Comparing methods with experiment: volume

### HoHg (Pm-3m)
| source | value | notes |
|---|---|---|
| DFT (r2SCAN) | 24.75 Å³/atom | calculated |
| measured | 24.23 Å³/atom | diffraction |

### L21 PrCu2In
| source | value | notes |
|---|---|---|
| DFT (r2SCAN) | 19.46 Å³/atom | calculated |
| measured | 19.40 Å³/atom | diffraction |

### HoIrSi (Pnma)
| source | value | notes |
|---|---|---|
| DFT (r2SCAN) | 17.61 Å³/atom | calculated |
| DFT (PBE) | 17.86 Å³/atom | calculated |
| measured | 17.53 Å³/atom | diffraction |

### C12H18Cu4I4N4 (P-1)
| source | value | notes |
|---|---|---|
| r2SCAN+rVV10 | 11.63 Å³/atom | calculated |
| measured | 12.21 Å³/atom | 200 K, diffraction |

### AgSbS16F6 (C2/c)
| source | value | notes |
|---|---|---|
| DFT (LDA) | 19.44 Å³/atom | calculated |
| r2SCAN+rVV10 | 21.18 Å³/atom | calculated |
| PET-OMAD-S+D3(BJ) (machine-learned potential) | 19.79 Å³/atom | calculated |
| HSE06+D3(BJ) | 21.19 Å³/atom | calculated |
| rVV10 | 21.57 Å³/atom | calculated |
| r2SCAN+D3(BJ) | 21.4 Å³/atom | calculated |
| r2SCAN+D3(BJ)-ATM | 21.62 Å³/atom | calculated |
| measured | 21.92 Å³/atom | diffraction |

### C4H4O4N2 (P21/c)
| source | value | notes |
|---|---|---|
| r2SCAN+rVV10 | 9.88 Å³/atom | calculated |
| measured | 10.99 Å³/atom | 296 K, diffraction |

### C7H3KN2O6 (C2/c)
| source | value | notes |
|---|---|---|
| r2SCAN+rVV10 | 11.36 Å³/atom | calculated |
| measured | 12.21 Å³/atom | 298 K, diffraction |

### C6H14Cl2N2O2Pt (Pc)
| source | value | notes |
|---|---|---|
| r2SCAN+rVV10 | 9.89 Å³/atom | calculated |
| measured | 10.52 Å³/atom | 100 K, diffraction |

### Cr3Pt (Pm-3n)
| source | value | notes |
|---|---|---|
| DFT (r2SCAN) | 13.95 Å³/atom | calculated |
| DFT (PBE) | 13.31 Å³/atom | calculated |
| BEEF-vdW | 13.67 Å³/atom | calculated |
| measured | 13.08 Å³/atom | diffraction |

### Na2SO4·8H2O (P-1)
| source | value | notes |
|---|---|---|
| rVV10 | 8.581 Å³/atom | calculated |
| r2SCAN+rVV10 | 8.31 Å³/atom | calculated |
| PET-OMat-S+D3(BJ) (machine-learned potential) | 8.474 Å³/atom | calculated |
| HSE06+D3 | 8.362 Å³/atom | calculated |
| measured | 8.45 Å³/atom | 293 K, diffraction |

### Pt3Ga (P4/mbm)
| source | value | notes |
|---|---|---|
| DFT (r2SCAN) | 14.96 Å³/atom | calculated |
| DFT (PBE) | 15.35 Å³/atom | calculated |
| measured | 14.76 Å³/atom | diffraction |

### zinc-blende MnSe (F-43m)
| source | value | notes |
|---|---|---|
| DFT (PBEsol) | 24.57 Å³/atom | calculated |
| hybrid DFT (HSE06) | 25.76 Å³/atom | calculated |
| r2SCAN+rVV10 | 24.51 Å³/atom | calculated |
| DFT (r2SCAN) | 24.91 Å³/atom | calculated |
| DFT (PBE) | 24.42 Å³/atom | calculated |
| SevenNet-l3i5 (machine-learned potential) | 26.22 Å³/atom | calculated |
| measured | 24.64 Å³/atom | diffraction |

### anorpiment (As2S3)
| source | value | notes |
|---|---|---|
| PET-OMat-S+D3(BJ) (machine-learned potential) | 23.6 Å³/atom | calculated |
| PET-OMAD-S+D3(BJ) (machine-learned potential) | 21.29 Å³/atom | calculated |
| r2SCAN+D3(BJ) | 24.62 Å³/atom | calculated |
| r2SCAN+rVV10 | 24.69 Å³/atom | calculated |
| rev-vdW-DF2 | 24.26 Å³/atom | calculated |
| DFT (LDA) | 22.22 Å³/atom | calculated |
| r2SCAN+D4 | 24.97 Å³/atom | calculated |
| rVV10 | 25.22 Å³/atom | calculated |
| measured | 24.42 Å³/atom | diffraction |

### RbTmS2 (R-3m)
| source | value | notes |
|---|---|---|
| r2SCAN+rVV10 | 26.04 Å³/atom | calculated |
| DFT (PBE) | 26.9 Å³/atom | calculated |
| measured | 26.64 Å³/atom | 293 K, diffraction |

### EuGaGe (P63/mmc)
| source | value | notes |
|---|---|---|
| SevenNet-0 (machine-learned potential) | 23.81 Å³/atom | calculated |
| DFT (PBEsol) | 21.83 Å³/atom | calculated |
| DFT (r2SCAN) | 23.14 Å³/atom | calculated |
| measured | 23.68 Å³/atom | 292 K, diffraction |

### C10HgMn2O10 (P-1)
| source | value | notes |
|---|---|---|
| vdW-DF-C09 | 13.94 Å³/atom | calculated |
| optPBE-vdW | 15.69 Å³/atom | calculated |
| r2SCAN+rVV10 | 14.73 Å³/atom | calculated |
| rVV10 | 15.28 Å³/atom | calculated |
| measured | 16.19 Å³/atom | diffraction |